Compound  Space group  System  Method  Remark  Result  experiment
Ag6InAl  R-3  neutral In vacancy, 32-atom cell, from the pure elements  TM  doubtful: it includes the strain energy of another functional's geometry  ΔEf 1.88 eV  -
In3 Se4  R-3m  Ti at the In position (3-fold site), 1 in 12  HSE  doubtful: it includes the strain energy of another functional's geometry  substitution energy E_sub -1.10 eV  -
N8 Re1 Si5  P1  middle pair  PET-OMat-S (machine-learned potential)  -  energy of the pair relative to the two isolated defects -0.984 eV  -
Cu1 Mg1 S4 Sn1  Imma  Zn at the Mg position, 1 in 4  r²SCAN  -  substitution energy E_sub 1.67 eV  -
Ga2 In1 Se1 Te2  Cm  nanosheet, 2 layers  TASK  -  hole effective mass (harmonic mean over directions) 0.483 m0  -
4H-PbI2  P63mc  -  GGA-PBEsol  -  calculated largest energy gap near the Fermi level 2.169 eV; calculated E_gap (HOMO-LUMO) 2.169 eV  PbI2 (P63mc): band gap 2.39 eV (film, differential reflectance)
ordered Sr0.5Ca1.5SnO4  Amm2  -  WC  doubtful  hole effective mass (harmonic mean over directions) 1.273 m0  -
Mg1 Ni2 Zr1  Amm2  (010) facet, 10.1 Å film  r²SCAN  -  work function φ 3.77 eV  -
Fe5 Ni1 Pt4  Pmmm  (110) facet, 6.5 Å film  HSE  -  magnetic moment per atom 1.91 μB/atom  -
Cu4 Na1 S1 Se3  P3m1  -  r²SCAN  -  ρ 5.381 g cm⁻³; avg. NN distance rNN 2.404 Å; unit-cell edge length a 3.951 Å; unit cell dimension c 12.47 Å; mean bond length at the S site for 4-fold coordination 2.341 Å; mean bond length at the Se site for 4-fold coordination 2.368 Å  -
MgMn2F6  R-3  (0001) surface, 10.1 Å film  PET-OMat-S (machine-learned potential)  -  surface energy σ 0.16 J/m2  -
ordered GeSe0.125S0.375Te0.5  -  nanosheet  HSE  -  calculated band gap Eg 0.99 eV  -